{"formula": "AlB2-type tantalum diboride", "sg": "#191", "xc": "HSE06+D3", "Debye temperature [K]": 697, "measured": "Debye temperature = 452 K (calorimetric, low-temperature heat capacity)"}
{"formula": "barium copper germanide (Ba4Cu3Ge20)", "sg": "#223", "xc": "HSEsol", "remark": "perhaps far from converged in the k-mesh", "Debye temperature [K]": 267, "measured": "Debye temperature = 306 K (clathrate, calorimetric, heat capacity)"}
{"formula": "hcp Re", "sg": "P63/mmc", "xc": "HSEsol", "Debye temperature [K]": 420, "measured": "Debye temperature = 430 K (compiled low-temperature limit)"}
{"formula": "nickel orthotellurate (Ni3TeO6)", "sg": "#146", "xc": "HSE06+D3", "remark": "D3 may have made this false; near a switch in D3", "Debye temperature [K]": 571}
{"formula": "lithium fluoride (LiF)", "xc": "PBE0", "Debye temperature [K]": 728, "measured": "Debye temperature = 736 K (calorimetric)"}
{"formula": "C15 ZrZn2", "sg": "#227", "xc": "HSE06+D3", "Debye temperature [K]": 435, "measured": "Debye temperature = 327 K (cubic Laves phase, MgCu2 type, polycrystal, calorimetric, at 0 K, zero field)"}
{"formula": "zinc tungstate (ZnWO4)", "sg": "#13", "xc": "r²SCANh", "Debye temperature [K]": 403}
{"formula": "Ba2NiWO6", "sg": "Fm-3m", "xc": "B3LYP", "Debye temperature [K]": 416}
{"formula": "magnesium oxide (MgO)", "xc": "B3LYP", "Debye temperature [K]": 928, "measured": "Debye temperature = 941 K"}
{"formula": "lanthanum nickel boride (LaNi12B6)", "sg": "#36", "xc": "HSE06 hybrid DFT", "Debye temperature [K]": 537}
{"formula": "hcp thallium", "xc": "B3LYP", "Debye temperature [K]": 76.7, "measured": "Debye temperature = 100 K (calorimetric, from about half the Debye temperature up to it, specific heat)"}
{"formula": "CsCl-type cesium iodide", "sg": "#221", "xc": "B3LYP", "Debye temperature [K]": 90.9, "measured": "Debye temperature = 102 K (from measurements near half the Debye temperature)"}
{"formula": "sodium chloride (NaCl)", "xc": "r²SCAN0", "Debye temperature [K]": 329, "measured": "Debye temperature = 321 K (0 K)"}
{"formula": "Ti2CS MAX phase", "xc": "r²SCANh", "Debye temperature [K]": 786, "measured": "Debye temperature = 611 K (211 MAX phase, calorimetric)"}
{"formula": "trirutile-type nickel tantalate", "xc": "B3LYP", "Debye temperature [K]": 498}
{"formula": "YAG (YAG)", "sg": "#230", "xc": "HSE06 hybrid DFT", "Debye temperature [K]": 745, "measured": "Debye temperature = 750 K (single crystal)"}